Calculated properties

formula; space group; system; theory; remark; result; experiment
Sr3CuAg2As3; R32; at 6 GPa; TM; -; electronic density of states near the Fermi level (within about 0.2 eV) 0.197 states/eV per atom; -
rhombohedral In7As2Sb5; R3m; -; r2SCAN meta-GGA; -; "Hill shear modulus 22.92 GPa; modulus of elasticity (Hill average) 59.05 GPa; elastic modulus C11 80.83 GPa; elastic modulus C12 31.85 GPa; elastic modulus C13 26.25 GPa; elastic modulus C33 87.81 GPa"; -
tetragonal RuNi8; I4/mmm; -; HSE06 hybrid DFT; -; calculated electronic band gap 0.00 eV; -
trigonal InAl2P2As; P3m1; -; DFT-LDA; -; calculated electronic band gap 1.23 eV; -
trigonal ordered Hf0.5Ti0.5S2; P-3m1; (0001) biaxial strain, ε = +2.4%; PET-MAD-S 1.6+D3(BJ) (machine-learned potential); -; "E(ε) − E(0) 12.10 meV per atom; avg. in-plane stress (+ = tension) 3.772 GPa"; -
TaNbO2I6; Cm; -; HSE06+D3(BJ); -; enthalpy of formation -1.41 eV atom⁻¹; -
tetragonal HfSb2; I4/mcm; -; MACE-MPA-0 (machine-learned potential); without LO-TO splitting; highest optical phonon frequency at Γ 175 1/cm; -
chalcopyrite AgGaSe2; -; -; DD-r2SCANH; -; calculated electronic band gap 1.56 eV; band gap 1.8 eV (powder, optical band gap)